Simulation summary

[PBEsol] Ga₃AlPAs₃ (Pmm2, no. 25), uniaxially strained by +1.5% along [100]: energy relative to the unstrained cell = 1.683 meV/atom, uniaxial stress, positive in tension = 1.689 GPa
[PBEsol+D3] NaLiB₂C₂ (P6̄m2, no. 187), uniaxially strained by +3% along [0001]: computed smallest direct gap = 0.526 eV
[r2SCAN] V₅Se₄ (I4/m, no. 87), biaxial ε∥ = +2.25%, (001) plane: strain normal to the (001) plane = -1.432 %
[mBEEF] ZrNbGa (I4/mmm, no. 139), +3% strain along the [110] axis, no transverse cell relaxation: density of states within about 0.2 eV of the Fermi level = 0.867 states/eV per atom
[PBEsol] lacunar spinel Nb₄GaS₈, at 8 GPa: volume = 17.4 Å³ per atom; vs expt.: Nb4GaS8 (F-43m) at ambient pressure: volume 19.15 Å³/atom (50 K, diffraction)
[HSE06@PBE] MoSSe, isolated sheet (remark: doubtful): electron affinity = 4.12 eV
[WC] KRb3Li4Te4 (I4mm), -1.5% biaxial strain in the (001) plane: volume = 30.7 Å³ per atom
[PBEsol] Ru₅Ir₂Ni (R3̄m, no. 166), lattice parameters set to Ru₅Co₂Ni values: computed band gap = 0.00 eV